DFT results

Calculations on Ca₂Zn₂Sb₂O (P6₃/mmc, no. 194) with AM05 yield an electron effective mass m* of 0.27 m_0.

Calculations on Au₄Ni₃ (I4/mmm, no. 139) with PBEsol yield a lowest optical-branch frequency at the BZ center (negative for an imaginary mode) of 47.63 1/cm.

Calculations on BCl3 (P63/m) (at 3 GPa) with PBEsol+D3(BJ) (remark: without LO-TO splitting) yield an ω_max(Γ) of 936 1/cm.

Calculations on CdSnS₂ (P4/mmm, no. 123) with HSEsol (remark: without LO-TO splitting) yield an ω_max(Γ) of 194 1/cm.

Calculations on ordered In₂Si₁.₅Ge₀.₅O₇ (P1, no. 1) with HSE06 yield a frequency of the highest optical mode at Γ in the computed cell of 1173 1/cm.

With HSE06, we obtain for BiSbIn2O6 (Pmn21) a formation energy of -1.31 eV/atom.

With r2SCAN, we obtain for Nb₂VZn (P4/mmm, no. 123) a resistivity ρ at 300 K of 41.1 uOhm cm.

With HSE06, we obtain for Rh2ZnGe (P4/mmm) a density of states N(E) averaged over approximately EF ± 0.2 eV of 0.292 states/eV per atom, a mean Fermi speed of 5.625 10⁵ m/s, a shear modulus (VRH average) of 50.84 GPa, a Hill-averaged Young's modulus of 140.5 GPa, an elastic tensor component C11 of 285.6 GPa and an elastic tensor component C12 of 177.4 GPa.

Calculations on Sn₂As₂STe₄ (P3̄m1, no. 164) with r2SCAN+rVV10 yield a formation energy of -0.15 eV/atom.

Calculations on MgYAuAg (F4̄3m, no. 216) with HSEsol yield a density of states N(E) averaged over approximately EF ± 0.2 eV of 0.532 states/eV per atom and a mean Fermi speed of 7.296 10⁵ m/s.

With LDA, we obtain for ordered Sn₀.₇₅Ge₀.₂₅Se (Cm, no. 8) a speed of sound (longitudinal, polycrystalline) of 2.392 km/s, a polycrystalline shear wave velocity of 1.188 km/s and an elastic-constant Debye temperature TD of 128.6 K.

With PET-OMat-S (machine-learned potential), we obtain for HfWCu₄ (F4̄3m, no. 216) a shear modulus (VRH average) of 66.01 GPa, a Hill-averaged Young's modulus of 174.2 GPa, an elastic tensor component C11 of 248.1 GPa, an elastic tensor component C12 of 116.8 GPa, an elastic tensor component C44 of 66.26 GPa and a ν (Hill average) of 0.319.

Calculations on B3 magnesium telluride with PET-OMat-S+D3(BJ) (machine-learned potential) yield a mean atomic volume of 33.1 Å³/atom. Measurements on MgTe (P63mc) find a volume of 32.42 Å³/atom (diffraction).

With LDA, we obtain for PbCaS₂ (R3̄m, no. 166) a mean atomic volume of 23.5 Å³/atom.

With PBEsol, we obtain for CoNiAg (I4mm, no. 107) a lowest optical-branch frequency at the BZ center (negative for an imaginary mode) of 122.5 1/cm.

Calculations on MgGaTlSe2Te2 (C2) (+1.5% shear strain between [001] and [010]) with HSE06 (remark: without LO-TO splitting) yield an ω_max(Γ) of 258 1/cm.